Simulation summary

Crystal  Space group  Case  Theory  Remark  Result  observed
Na3Cr4Co5O16  P1  -  r2SCAN  -  largest local spin magnetic moment μ_spin 2.850 Bohr magnetons  -
FePtNi6  Fm-3m  +2% (111) biaxial strain, out-of-plane dimension fixed  PBE  -  DOS within ~0.2 eV of EF 1.232 states/eV per atom; degree of spin polarisation around EF -71.24 %; largest local spin magnetic moment μ_spin 3.119 Bohr magnetons; total energy per atom referenced to zero strain 13.32 meV/atom; mean biaxial stress (tension positive) 8.579 GPa  -
Bi2InSb3Te9  -  sheet  PBEsol  -  E_form -0.14 eV per atom  -
L12 lanthanum tristannide  -  -  MACE-MPA-0 (machine-learned potential)  -  atomic volume 27.7 A^3/atom  volume 27.17 Å³/atom (diffraction)
TaNbC  P-3m1  (11-20)-plane biaxial strain: -0.75%  PBE  without LO-TO splitting  highest-frequency Γ mode without LO–TO splitting 647 1/cm  -
CaHfCd4Sb4  P2/m  -  RPBE  -  calculated bandgap 0.00 eV  -
Os2P2NCl  Pc  -1.5% strain applied along the [010] axis  LDA  -  length of lattice vector a 5.587 angstrom; b lattice parameter 5.514 angstrom; lattice parameter c 5.611 angstrom; theoretical density 10.06 g/cm³; average nearest-neighbor distance ⟨dNN⟩ 2.087 angstrom; shortest bond length from Cl to its first coordination sphere 2.252 angstrom  -
Pb2HfTiO6  Fm-3m  -1% biaxial strain in the (001) plane  mBJ  -  me* 1.09 m_e  -
rhombohedral lanthanum aluminum oxide  -  +3% (0001) biaxial strain, out-of-plane dimension fixed  r2SCAN  -  directionally averaged hole effective mass (harmonic mean) 1.109 m_e; total energy per atom referenced to zero strain 27.92 meV/atom; mean biaxial stress (tension positive) 13.24 GPa  -
SrCaTa2O6  Imm2  -  r2SCAN  -  theoretical density 7.614 g/cm³; average nearest-neighbor distance ⟨dNN⟩ 2.120 angstrom; length of lattice vector a 5.654 angstrom; b lattice parameter 7.949 angstrom; lattice parameter c 5.683 angstrom; mean distance d_avg of the 6 nearest atoms from the Ta site 2.025 angstrom  -
tetragonal perovskite lead titanium oxide  -  (100)-plane biaxial strain: +1.2%  GW (G0W0 from PBE)  -  calculated Eg (direct) 4.319 eV  -
YScGaN3  Imm2  on the lattice of YScAlN3  AM05  -  me* 0.33 m_e  -